DFT results

When ilmenite-type NiTiO$_3$ (+3% [1$\bar{1}$00] uniaxial strain) is calculated with HSE (remark: not the ground state), the lattice constant a is 5.121 Å, the lattice constant c is 13.69 Å, the density is 5.060 g/cm3, the average nearest-neighbor distance ⟨d$_{NN}$⟩ is 1.896 Å, the smallest first-neighbour distance of nickel is 2.039 Å and the first-shell Ni bond distance (max.) is 2.141 Å. Experiment gives unstrained NiTiO3 (R-3) a density of 5.08 g/cm³. Experiment gives unstrained NiTiO3 (R-3) a = 5.028, c = 13.767 Å (single crystal, 100 K, single-crystal X-ray diffraction).
When chalcopyrite CuGaS$_2$ (-2% [110] uniaxial strain) is calculated with HSE, the lattice constant a is 5.310 Å, the lattice constant c is 10.66 Å, the density is 4.363 g/cm3, the average nearest-neighbor distance ⟨d$_{NN}$⟩ is 2.292 Å, the smallest first-neighbour distance of gallium is 2.286 Å and the first-shell Ga bond distance (max.) is 2.292 Å. Measurements on unstrained CuGaS2 (chalcopyrite, I-42d) find a = 5.36, c = 10.49 Å (298 K) and a density of 4.35 g/cm³.
We ran r²SCAN on Be2C3 (Pnnm) and found that its lattice constant a is 4.753 Å, its b-axis length is 5.477 Å, its lattice constant c is 3.146 Å, its density is 2.192 g/cm3, its average nearest-neighbor distance ⟨d$_{NN}$⟩ is 1.511 Å and its smallest first-neighbour distance of beryllium is 1.817 Å.
We ran r²SCAN on Ge$_3$Si$_{11}$ (R3m) and found that its lattice constant a is 3.881 Å, its lattice constant c is 66.48 Å, its density is 3.027 g/cm3 and its average nearest-neighbor distance ⟨d$_{NN}$⟩ is 2.364 Å.
When SnC (P3m1) (biaxial ε$_∥$ = +0.8%, (0001) plane) is calculated with r²SCAN, the lattice constant a is 3.596 Å, the lattice constant c is 29.07 Å, the density is 6.667 g/cm3, the average nearest-neighbor distance ⟨d$_{NN}$⟩ is 2.191 Å, the smallest first-neighbour distance of tin is 2.188 Å and the first-shell Sn bond distance (max.) is 2.197 Å.
When V$_5$Ni (Cmmm) is calculated with r²SCAN, the lattice constant a is 4.231 Å, the b-axis length is 12.08 Å, the lattice constant c is 2.980 Å, the density is 6.836 g/cm3 and the average nearest-neighbor distance ⟨d$_{NN}$⟩ is 2.495 Å.
We ran r²SCAN on ScZr4 (I4/m) and found that its lattice constant a is 7.198 Å, its lattice constant c is 4.518 Å, its density is 5.816 g/cm3, its average nearest-neighbor distance ⟨d$_{NN}$⟩ is 3.206 Å and its average bond length from Zr to its 12 closest atoms is 3.211 Å.
We ran r²SCAN on CdGa4Bi4Te (R3m) and found that its lattice constant a is 4.516 Å, its lattice constant c is 55.53 Å, its density is 6.881 g/cm3 and its average nearest-neighbor distance ⟨d$_{NN}$⟩ is 2.747 Å.